1. HfPd$_{5}$Te$_{2}$ (space group #139): r2SCAN average volume per atom 20.3 Å³/atom
2. BiCoGeO5 (space group Pbam): r²SCAN+U average volume per atom 11.2 Å³/atom
3. NaAlGe (space group #166): r2SCAN average volume per atom 21.9 Å³/atom; vs observed: NaAlGe (P4/nmm): volume 21.46 Å³/atom (diffraction)
4. Zr$_{8}$Ge$_{8}$Sb$_{2}$AsTe$_{5}$ (space group #1): r2SCAN average volume per atom 21.5 Å³/atom
5. Rb$_{7}$Al$_{6}$Si$_{6}$ (space group #69): r²SCAN+rVV10 average volume per atom 39.7 Å³/atom
6. Sb$_{22}$Te$_{3}$ (space group #146): r²SCAN+D4 average volume per atom 31.5 Å³/atom
7. Ca3(PO4)2 (space group R-3m): HSE06 average volume per atom 11.5 Å³/atom; vs observed: volume 11.42 Å³/atom (diffraction)
8. NaSc28As24Te8 (space group P-3m1): r²SCAN+rVV10 average volume per atom 22.6 Å³/atom
9. InAlI$_{4}$ (space group #11): r²SCAN+rVV10 average volume per atom 41.1 Å³/atom
10. TiNbMn2Si2 (space group Pmn21): r2SCAN average volume per atom 14.1 Å³/atom
11. Li$_{6}$TaSb$_{17}$O$_{48}$ (space group #12): HSE06 average volume per atom 11.1 Å³/atom
12. TiCoGa (space group P-62m): r2SCAN average volume per atom 13.4 Å³/atom
13. Er2CoSbI2 (space group P3m1): r²SCAN+rVV10 average volume per atom 29.3 Å³/atom
14. Ag2SiS3 (space group C2/m): r²SCAN+rVV10 average volume per atom 21.4 Å³/atom
15. Ga$_{2}$TeSe (space group #160): HSE06+D3 average volume per atom 26.1 Å³/atom
16. Ca$_{3}$WO$_{6}$ (space group #148): r2SCAN average volume per atom 13.8 Å³/atom; vs observed: Ca3WO6 (P21/c): volume 12.91 Å³/atom (diffraction)
17. Hf$_{4}$AlPb$_{2}$N$_{2}$ (space group #194): r²SCAN+rVV10 average volume per atom 18.5 Å³/atom
18. KGaSiSe$_{4}$ (space group #23): r²SCAN+rVV10 average volume per atom 28.5 Å³/atom
19. YCuSn (space group #216): r2SCAN average volume per atom 22.4 Å³/atom
20. LiLaPd6B (space group P4/nmm): r2SCAN average volume per atom 15.6 Å³/atom
21. Mg$_{3}$Ge$_{3}$V$_{2}$O$_{12}$ (space group #24): r²SCAN+U average volume per atom 10.5 Å³/atom
22. Nb7Ir22Zn7 (space group Pmmm): r2SCAN average volume per atom 14.6 Å³/atom
23. Li$_{3}$YAu$_{12}$ (space group #229): r2SCAN average volume per atom 17.3 Å³/atom
24. KCr$_{3}$Ir$_{2}$S$_{8}$ (space group #12): r2SCAN average volume per atom 18.6 Å³/atom